{"formula": "Bi₂YLiCs₂", "sg": "No. 115", "xc": "r2SCAN+rVV10", "volume [Å³/atom]": 40}
{"formula": "potassium hexafluoroniobate (KNbF₆)", "sg": "No. 163", "xc": "DFT-r2SCAN", "volume [Å³/atom]": 19, "experimental value": "KNbF6 (P-4c2): volume = 16.85 Å³/atom (diffraction)"}
{"formula": "zircon-type YAsO4", "sg": "I41/amd", "xc": "r2SCAN+rVV10", "volume [Å³/atom]": 13, "experimental value": "volume = 12.40 Å³/atom (diffraction)"}
{"formula": "FeMnLiO₃", "sg": "No. 20", "xc": "r2SCAN+U", "volume [Å³/atom]": 12}
{"formula": "Os₂PdO₆", "sg": "No. 136", "xc": "DFT-PBEsol", "volume [Å³/atom]": 11}
{"formula": "Pt₄BaSi", "sg": "No. 63", "xc": "DFT-r2SCAN", "volume [Å³/atom]": 20}
{"formula": "TaInAg₂S₄", "sg": "No. 121", "xc": "r2SCAN+rVV10", "volume [Å³/atom]": 24}
{"formula": "CuSr₂F₆", "sg": "No. 64", "xc": "DFT-r2SCAN", "volume [Å³/atom]": 13, "experimental value": "volume = 14.88 Å³/atom (diffraction)"}
{"formula": "Ir₃Sc₂Si₅", "sg": "No. 72", "xc": "DFT-r2SCAN", "volume [Å³/atom]": 16}
{"formula": "VO", "sg": "P-62m", "xc": "DFT-HSE06", "volume [Å³/atom]": 11, "experimental value": "VO (Fm-3m): volume = 8.74 Å³/atom (diffraction)"}
{"formula": "AgHfF6", "sg": "C2/m", "xc": "DFT-r2SCAN", "volume [Å³/atom]": 18}
{"formula": "silver trifluoride (AgF₃)", "sg": "No. 182", "case": "non-spin-polarized", "xc": "DFT-r2SCAN", "volume [Å³/atom]": 14}